First-principles data

2H delafossite CuAlO2 was studied in hybrid DFT (HSE06), where its magnetic moment equals 0.00 μB/atom.
Within r2SCAN+rVV10, Al15GeTe8S16 (Cm) (remark: the magnetic order is undecided) is found to have a magnetic moment of 0.03 μB/atom.
Within r2SCAN+rVV10, MnBeZn4In12Sn6Sb24 (P1, no. 1) is found to have a magnetic moment of 0.00 μB/atom.
Within DFT (r2SCAN), Mn2CoGe (Imm2, no. 44) is found to have a magnetic moment of 0.00 μB/atom. In the lab, Mn2CoGe (F-43m) shows a saturation moment per atom of 0.7475 μB (polycrystal, 5 K, SQUID).